Simulation summary

BaIn2SnO6 (space group R3) | SevenNet-l3i5 (machine-learned potential) | volume 14.8 Å³ per atom
InSb2O4Br (space group P4/mmm) | DFT-HSE06 | volume 15.7 Å³ per atom
HfTiGe2O8 (space group I-4), at 2 GPa | DFT-r2SCAN | volume 9.8 Å³ per atom
ZrNi4Ga (space group F-43m) | r²SCAN+rVV10 | volume 12.6 Å³ per atom
CoNiGaHg (space group Pmmm) | DFT-HSE06 | volume 13.4 Å³ per atom
La3YSc4Sb4 (space group I4mm) | DFT-r2SCAN | volume 28.0 Å³ per atom
K3RbCl4 (space group Cmmm) | DFT-r2SCAN | volume 32.4 Å³ per atom
SrAl2O4 (space group C2), -0.75% biaxial strain in the (010) plane | DFT-r2SCAN | volume 13.7 Å³ per atom [experiment: unstrained SrAl2O4 (P21): volume 13.71 Å³/atom (diffraction)]
MgAgGaSe3 (space group Cm) | r²SCAN+D3(BJ) | volume 25.0 Å³ per atom
Pt9Cd2In (space group P-3m1) | MS-PBEl | volume 15.8 Å³ per atom
zincblende MgSe (space group F-43m), +2.4% biaxial strain in the (001) plane | DFT-PBEsol | volume 26.4 Å³ per atom
In4GaP3Sb2 (space group R3m), +1.6% biaxial strain in the (11-20) plane | DFT-r2SCAN | volume 28.8 Å³ per atom
CaNb2O6 (space group C2/m) | vdW-DF-C09 | volume 13.6 Å³ per atom [experiment: CaNb2O6 (Pbcn): volume 12.41 Å³/atom (diffraction)]
layered hexagonal MgMoN2 | DFT-PBEsol | volume 9.6 Å³ per atom [experiment: volume 9.68 Å³/atom (298 K, diffraction)]
LiMgPdSn (space group F-43m) | DFT-r2SCAN | volume 16.8 Å³ per atom [experiment: volume 16.54 Å³/atom (diffraction)]
VB3 (space group C2/m) | PET-OMat-S (machine-learned potential) | volume 7.8 Å³ per atom